Calculated properties

trigonal Cd1 O6 Se1 Zr1 (P312, No. 149)
functional: HSE06
calculated smallest direct gap: 3.448 eV

LiHfRhSi (F-43m)
functional: HSE06
calculated smallest direct gap: 2.635 eV
hole mass (harmonic mean over directions): 0.576 m_e

tetragonal Ca1 Cu1 F1 Te1 (P4/nmm, No. 129)
functional: r2SCANh
calculated smallest direct gap: 2.884 eV

orthorhombic K1 La1 O6 Ti2 (Imm2, No. 44), in the KLaSn2O6 lattice
functional: r2SCAN+D3(BJ)
calculated smallest direct gap: 2.712 eV

SrPdF6 (R-3m)
functional: SOGGA11-X
calculated smallest direct gap: 6.893 eV

monoclinic Ba1 Nb1 O6 Sc1 Sr1 (Cm, No. 8), biaxial ε∥ = +0.5%, (001) plane
functional: TASK
calculated smallest direct gap: 3.902 eV

ZrHf2SSe5 (P3m1)
functional: DD-r2SCANH
calculated smallest direct gap: 1.775 eV

monoclinic Ba3 F3 N1 (P2_1/m, No. 11)
functional: GLLB-SC
calculated smallest direct gap: 3.675 eV

monoclinic O2 S3 Sb2 Sr2 (C2/m, No. 12), (001) biaxial strain, ε∥ = +2.4%, ε⊥ = 0
functional: HSE06
calculated smallest direct gap: 1.711 eV
experiment: unstrained O2 S3 Sb2 Sr2 (P21/c): band gap = 2.44 eV (powder, diffuse reflectance)

rhombohedral Al5 P4 Sb1 (R3m, No. 160), biaxial ε∥ = +1%, (0001) plane
functional: WC
remark: doubtful: the gap is so narrow that the bands may be crossed or inverted
calculated smallest direct gap: 0.677 eV

tetragonal Hg1 Se1 Te4 Zn4 (I-4, No. 82)
functional: PBEsol+D3(BJ)
calculated smallest direct gap: 0.633 eV

rhombohedral Ag3 C6 Li1 Na2 (R32, No. 155), uniaxially strained by +2.25% along [11-20]
functional: LDA
calculated smallest direct gap: 2.300 eV

monoclinic Cs1 Ga1 Te2 (C2, No. 5)
functional: HSE06
calculated smallest direct gap: 2.480 eV

orthorhombic Al1 As1 Ga1 Sb1 (Pmm2, No. 25), pressurized to 4.5 GPa
functional: LDA
calculated smallest direct gap: 0.454 eV

monoclinic Cl1 F1 O6 S2 Sc2 (Pm, No. 6)
functional: HSE06
calculated smallest direct gap: 5.558 eV

LT-TiPtGe
functional: HSE06
calculated smallest direct gap: 2.563 eV

rhombohedral Cd1 In1 P1 Se1 (R3m, No. 160), in the CdInPS lattice
functional: GW (G₀W₀@r2SCAN)
calculated smallest direct gap: 1.592 eV

orthorhombic Hg1 Se1 Te3 Zn3 (Pmm2, No. 25)
functional: HSE06
calculated smallest direct gap: 1.222 eV

rhombohedral Cd2 Hg1 S4 Zn1 (R3m, No. 160), uniaxially strained by +2% along [1-100]
functional: GW (G₀W₀@r2SCAN)
calculated smallest direct gap: 1.435 eV

orthorhombic Cl6 Fr2 In1 Tl3 (Amm2, No. 38)
functional: HSE06
calculated smallest direct gap: 3.430 eV

monoclinic Bi1 Ca2 La1 O6 (C2/m, No. 12), in the Ca2LaNbO6 lattice
functional: HISS
calculated smallest direct gap: 4.452 eV

In4AlN5 (I-4m2)
functional: LDA
calculated smallest direct gap: 0.261 eV

rhombohedral Fe2 I1 Li1 O6 (R3, No. 146)
functional: HSE06
calculated smallest direct gap: 3.151 eV
largest spin moment on one atom: 4.079 μB

tetragonal Al4 N5 Sc1 (I-4m2, No. 119), uniaxially strained by -0.75% along [100]
functional: r2SCANh
calculated smallest direct gap: 3.772 eV
experiment: Sc0.20Al0.80N (wurtzite, P63mc): band gap = 5.4 eV (film, optical absorption)

trigonal zinc monoselenide (ZnSe) (P3m1, No. 156), in the ZnS lattice
functional: HSE06
calculated smallest direct gap: 3.181 eV
experiment: unstrained ZnSe (zincblende, F-43m): band gap = 2.67 eV

tetragonal Cs2 Mg1 Sn1 Te4 (I-42m, No. 121)
functional: HSE06
calculated smallest direct gap: 2.237 eV
hole mass (harmonic mean over directions): 0.580 m_e

Zn2ZrO4 (Fd-3m)
functional: r²SCAN
calculated smallest direct gap: 3.542 eV

monoclinic Ba1 Br2 O2 Pb1 Zn1 (Cm, No. 8)
functional: LDA
calculated smallest direct gap: 2.775 eV

HfO2 (Pca21)
functional: PBEsol0
calculated smallest direct gap: 7.104 eV
experiment: HfO2 (phase not stated): smallest direct gap = 5.9 eV

trigonal Hf2 O9 Pb1 Sr3 (P-3m1, No. 164), in the Ba3Hf2PbO9 lattice
functional: PBEsol0
calculated smallest direct gap: 5.607 eV

orthorhombic Bi2 Ge1 O5 (Cmc2_1, No. 36), (001) biaxial strain, ε∥ = +3%, ε⊥ = 0
functional: HISS
calculated smallest direct gap: 4.446 eV
experiment: Bi2 Ge1 O5 (orthorhombic, Cmc21): optical gap = 3.35 eV (powder, nanostructure, from absorption edge near 370 nm, nanosheet microflowers, UV-vis diffuse reflectance)

rhombohedral O2 Rb1 Rh1 (R-3m, No. 166)
functional: LDA
calculated smallest direct gap: 1.542 eV